First-principles data

At the r2SCAN level, vacancy-ordered double perovskite Cs2SnBr6 in Fm-3m shows a crystal density of 4.330 g/cm³, an avg. NN distance r_NN of 2.909 Å, a length of lattice vector a of 10.98 Å and a mean bond length between the Sn site and its 6 nearest neighbours of 2.630 Å. Experimentally, Cs2SnBr6 (Fm-3m) has a = 10.77 Å (powder, diffraction).